Computed values

La6Co3Ge (P21/m) by r2SCAN meta-GGA -> theoretical band gap Eg 0.00 eV
CaCuHg2F8 (P-1) by r2SCAN meta-GGA -> theoretical band gap Eg 1.91 eV
K2GeS6O21 (P-3) by HSE06 hybrid DFT -> theoretical band gap Eg 6.22 eV
MnUTe3 (Cmcm) by HSE06 hybrid DFT -> theoretical band gap Eg 0.29 eV
Rb3ZrF7 (Cm) by HSE06 hybrid DFT -> theoretical band gap Eg 8.12 eV
CsTlNiBr4 (P21/m) by HSE06 hybrid DFT -> theoretical band gap Eg 2.91 eV
CoCrTe4 (P2/m) by HSE06 hybrid DFT -> theoretical band gap Eg 0.00 eV
Na2InNpCl6 (R3) by HSE06 hybrid DFT -> theoretical band gap Eg 3.76 eV
Chevrel phase HoMo6S8 by r2SCAN meta-GGA (remark: 4f levels left out) -> theoretical band gap Eg 0.00 eV [experimental value: band gap 0 eV (Chevrel phase, a metal, no gap)]
Cs2RbCuF6 (Fm-3m) by HSE06 hybrid DFT -> theoretical band gap Eg 4.33 eV
CsU2(PO4)3 (P21/c) by HSE06 hybrid DFT -> theoretical band gap Eg 3.18 eV
Ca2AlGeAs (P21/m) by HSE06 hybrid DFT -> theoretical band gap Eg 0.32 eV
Ba2MnUO6 (Fm-3m) by HSE06 hybrid DFT -> theoretical band gap Eg 2.31 eV
Rb3CeNb2O8 (P-3m1) by HSE06 hybrid DFT -> theoretical band gap Eg 3.45 eV
ordered Ga1.5Al0.5O3 (R-3) by HSE06 hybrid DFT -> theoretical band gap Eg 5.28 eV [experimental value: Ga1.5Al0.5O3 (alloy, monoclinic beta, C2/m): band gap 5.15 eV (film, XPS energy loss onset)]
BaSrCuSi3 (Fmmm) by r2SCAN meta-GGA -> theoretical band gap Eg 0.00 eV
KNbO(SeO3)2 (Cmc21) by HSE06 hybrid DFT -> theoretical band gap Eg 4.41 eV
beta-B2O3 by GW (G₀W₀@r2SCAN) -> theoretical band gap Eg 12.09 eV [experimental value: B2O3 (amorphous): optical gap 7.2 eV]
Mn4Rh5Zn (P4/mmm) by r2SCAN meta-GGA -> theoretical band gap Eg 0.00 eV
YSc3Ni8 (P3m1) by r2SCAN meta-GGA -> theoretical band gap Eg 0.00 eV
TiVBr6 (P-31m) by HSE06 hybrid DFT -> theoretical band gap Eg 1.44 eV
ordered CdSnAs1.5P0.5 (C2) by GW (G₀W₀@HSE06) -> theoretical band gap Eg 0.59 eV
K2GeTeO6 (R3) by HSE06 hybrid DFT -> theoretical band gap Eg 4.78 eV
Nb3SeI4Br3 (P3m1) by HSE06 hybrid DFT -> theoretical band gap Eg 1.49 eV